Computed values

Crystal; Space group; Case; Theory; Remark; Magnetic moment [μB per atom]; experiment
Ag2Pt9Cr; P4/mmm, #123; collinear AFM, moments changing sign from one (001) plane to the next; DFT (PBEsol); -; 0.0; -
Pt6FeIr; P-3m1; on the lattice of Rh6FeIr; r2SCAN meta-GGA; -; 0.7; -
Fe2AsI; R3m, #160; P = 3 GPa; r2SCAN+rVV10; -; 1.3; -
SnFe3; P6_3/mmc, #194; -0.5% biaxial strain parallel to (10-10); r2SCAN meta-GGA; -; 2.0; SnFe3 (P63/mmc): net moment = 1.7 μB/atom (at 2 K, by SQUID magnetometry, on a single crystal)
Mo2MnMgO8; P2, #3; -0.5% biaxial strain parallel to (010); mTASK; -; 0.4; -
Cu3Ni7; C2/m, #12; -; BEEF-vdW; -; 0.3; Cu0.3Ni0.7 (alloy): saturation moment per atom = 0.17 μB (150 K, 23.4 nm thick film, at 4.5 kOe, polarized neutron reflectometry)
C12H11Cl3CoN6; P-1, #2; P = 2 GPa; HSE06+D3(BJ); -; 0.1; -
PtCo4Fe; P6/mmm, #191; +3% shear deformation between [0001] and [11-20]; r2SCAN+rVV10; -; 1.8; -
Co2La2Mg; Cmmm, #65; uniaxially strained by +2.4% along [001]; WC; -; 0.3; -
GdOCl; P4/nmm; +3% uniaxial strain along [001]; GAM; -; 2.3; -
CrAsS4; -; sheet; r2SCAN meta-GGA; -; 0.4; -
Cs2NaMnH6; P-3m1; +1.5% biaxial strain in the (0001) plane; mBJ; -; 0.2; -
FeAgClBr3; P1, #1; -; HSE06 hybrid DFT; -; 0.0; -
FeCo2Sn; P4/mmm; -; DFT-LDA; doubtful: it relaxed to a cell whose proportions differ from the given one's by over 8%; 1.0; FeCo2Sn (Fm-3m): saturation moment per atom = 1.295 μB (film, 5 K, magnetometry)
Ru2LaNaO6; P4/mmm, #123; -; r2SCAN meta-GGA; -; 0.4; -
bcc elemental iron; Im-3m, #229; +1% biaxial strain parallel to (110); PBEsol+SOC; -; 2.1; unstrained Fe (Im-3m): saturation moment per atom = 2.22 μB (bulk)
iron(III) oxyfluoride (FeOF); P4_12_12, #92; -; DFT-LDA; not the ground state; 1.5; -
CrNbHfN3; C2, #5; -; r2SCAN meta-GGA; -; 0.4; -
Pd2Co3; P4/mmm, #123; -; LDA (VWN); -; 1.2; -
InFe2Si; P4/mmm, #123; collinear AFM, moments changing sign from one (100) plane to the next; DFT (PBEsol); -; 0.0; -
In2ZnRh4Fe; P4/mmm, #123; -; HSE06 hybrid DFT; -; 0.6; -
MnLaNP; P4/nmm, #129; +3% biaxial strain parallel to (001); HSE06 hybrid DFT; -; 0.4; -
Ni; Fm-3m; +1.5% biaxial strain in the (110) plane, other dimensions held; DFT-LDA; -; 0.6; unstrained Ni (Fm-3m): saturation moment per atom = 0.606 μB (at absolute zero)
Pt2Ni2CoRh; Cm, #8; -; r2SCAN meta-GGA; -; 0.9; -
AgRuNi2C; P4/mmm; on the lattice of MgRuNi2C; WC; doubtful; 0.0; -
Ti3VS4Te4; P3m1, #156; -; TPSS; -; 0.1; -
PdPtCo2; P4/mmm, #123; uniaxial [001] strain of +1%, laterally clamped; DFT-LDA; -; 1.1; -
ZnCoHfSc; P4mm, #99; collinear AFM, moments changing sign from one (001) plane to the next; DFT (PBEsol); doubtful; 0.0; -
hexagonal gadolinium(III) oxide; -; +1.5% biaxial strain parallel to (10-10); SOGGA11; -; 2.8; -
tetramanganese nitride (Mn4N); Pm-3m, #221; under biaxial strain of +3% in the (110) plane, other dimensions fixed; r2SCAN meta-GGA; -; 2.9; unstrained Mn4N (Pm-3m): saturation moment per atom = 0.2 μB (0 K)
FeCs2BrF6; I4/mmm, #139; ferromagnetic order; rSCAN; -; 0.5; -
CoIr2Zr4; R-3m, #166; +1% biaxial strain parallel to (0001); r2SCAN meta-GGA; -; 0.2; -